Computed values

formula	space group	case	theory	remark	net moment [μB per atom]	experiment
Mn2AuLa	#160	-	PBEsol+SOC	not the ground state	1.85	-
V2TaC3	#187	-	HSE06 hybrid DFT	-	0.42	-
perovskite RuYO3	-	-	DFT (PBEsol)	-	0.18	-
Nb2FeBa3O9	#164	-	HSE06 hybrid DFT	-	0.27	-
CuAl2-type Fe2B	-	under 8 GPa	DFT-LDA	-	0.66	Fe2B (I4/mcm) at ambient pressure: saturation moment per atom 1.27 μB (0 K, absolute saturation)
Ir4EuSrGe4	#65	-	HISS	-	0.71	-
NiCrBaAs2	#119	under 12 GPa	HSE06 hybrid DFT	doubtful	0.40	-
ordered VSe1.5Te0.5	#187	-	rVV10	-	0.32	-
GaAlCuO4	#74	-	SOGGA	-	0.14	-
WV2S2Se4	Cm	-	HSE06+D3(BJ)	-	0.22	-
CrMn2Ga	Fm-3m	-	r²SCAN-L	doubtful	0.96	-
Cu2Sb-type MnAlGe	P4/nmm	+2% uniaxial strain along [001]	vdW-DF-cx	-	0.72	unstrained MnAlGe (Cu2Sb type, P4/nmm): saturation moment per atom 0.567 μB
Co2VNbSb2	#115	-	rSCAN	-	0.33	-
hexagonal CoMnGe	-	ε_biax = +0.8% in the (10-10) plane	AM05	-	1.10	unstrained CoMnGe (Ni2In type, P63/mmc): saturation moment per atom 0.92 μB (approximate)
FeAu3	I4/mmm	-	r2SCAN meta-GGA	-	0.86	FeAu3 (alloy, Fm-3m): saturation moment per atom 0.725 μB
MnPd2	C2/m	-	r²SCAN+rVV10	not the ground state	1.56	-